Simulation summary

formula; symmetry; functional; remark; result; measured
LaScNi₄In₂; No. 187; PET-OMat-S (machine-learned potential); -; "Voigt–Reuss–Hill shear modulus 33.35 GPa; modulus of elasticity (Hill average) 88.96 GPa; c11 150.7 GPa; c12 85.92 GPa; c13 58.30 GPa; c33 114.4 GPa"; -
RuRh₃Al₄; No. 123; PET-OMAD-S (machine-learned potential); -; "Voigt–Reuss–Hill shear modulus 107.8 GPa; modulus of elasticity (Hill average) 272.6 GPa; c11 324.6 GPa; c12 130.9 GPa; c13 124.8 GPa; c33 329.9 GPa"; -
CuAu-ordered silver indium diselenide; No. 115; PBEsol; -; "Voigt–Reuss–Hill shear modulus 14.30 GPa; modulus of elasticity (Hill average) 39.46 GPa; c11 78.42 GPa; c12 35.26 GPa; c13 48.76 GPa; c33 67.68 GPa"; -
In₇P₄As₃; No. 160; PBEsol; -; "Voigt–Reuss–Hill shear modulus 29.33 GPa; modulus of elasticity (Hill average) 75.89 GPa; c11 106.7 GPa; c12 42.10 GPa; c13 35.03 GPa; c33 113.9 GPa"; -
antimony tritelluride; No. 43; SevenNet-0 (machine-learned potential); -; "Voigt–Reuss–Hill shear modulus 4.19 GPa; modulus of elasticity (Hill average) 11.54 GPa; Poisson's ratio (Voigt–Reuss–Hill average) 0.378; isotropic aggregate VP 1.918 km s⁻¹; aggregate shear-wave velocity VS 0.849 km s⁻¹; elastic Debye temperature θD 86.55 K"; Sb2Te3 (R-3m): shear modulus 18 GPa (polycrystal, 300 K, resonant ultrasound), Young's modulus 45 GPa (polycrystal, 300 K, resonant ultrasound), longitudinal speed of sound 2900 m/s (bulk reference value), transverse speed of sound 1.75 km/s (polycrystal, 300 K, resonant ultrasound), Debye temperature 160 K
Ga₂AlNAs₂; No. 119; PBEsol; -; "Voigt–Reuss–Hill shear modulus 46.36 GPa; modulus of elasticity (Hill average) 118.8 GPa; c11 163.9 GPa; c12 43.00 GPa; c13 67.48 GPa; c33 132.0 GPa"; -
ZrV₂Al₂; No. 127; MACE-MPA-0 (machine-learned potential); -; "Voigt–Reuss–Hill shear modulus 42.40 GPa; modulus of elasticity (Hill average) 114.6 GPa; c11 172.6 GPa; c12 137.2 GPa; c13 112.0 GPa; c33 129.3 GPa"; -
AlB₄P₃As₂; No. 160; PBEsol; -; "Voigt–Reuss–Hill shear modulus 91.71 GPa; modulus of elasticity (Hill average) 221.9 GPa; c11 255.8 GPa; c12 47.91 GPa; c13 56.52 GPa; c33 322.2 GPa"; -
W₅Ag; No. 65; EAM (force field); -; "Voigt–Reuss–Hill shear modulus 124.2 GPa; modulus of elasticity (Hill average) 320.6 GPa; Poisson's ratio (Voigt–Reuss–Hill average) 0.290; isotropic aggregate VP 4.931 km s⁻¹; aggregate shear-wave velocity VS 2.681 km s⁻¹; elastic Debye temperature θD 350.1 K"; -
CuPt₄Al₅; No. 83; PET-MAD-S 1.6 (machine-learned potential); doubtful: it relaxed to a cell whose proportions differ from the given one's by over 8%; "Voigt–Reuss–Hill shear modulus 42.82 GPa; modulus of elasticity (Hill average) 117.4 GPa; c11 219.3 GPa; c12 98.06 GPa; c13 134.8 GPa; c33 193.1 GPa"; -
La₂AlTe; No. 63; PET-MAD-S 1.6 (machine-learned potential); -; "Voigt–Reuss–Hill shear modulus 23.33 GPa; modulus of elasticity (Hill average) 61.34 GPa; Poisson's ratio (Voigt–Reuss–Hill average) 0.315; isotropic aggregate VP 3.918 km s⁻¹; aggregate shear-wave velocity VS 2.038 km s⁻¹; elastic Debye temperature θD 214.0 K"; -
In₃P₂As; No. 8; GFN1-xTB (tight binding); -; "Voigt–Reuss–Hill shear modulus 21.17 GPa; modulus of elasticity (Hill average) 57.05 GPa; Poisson's ratio (Voigt–Reuss–Hill average) 0.347; Vickers hardness (empirical model) 3.197 GPa; isotropic aggregate VP 4.286 km s⁻¹; aggregate shear-wave velocity VS 2.072 km s⁻¹"; -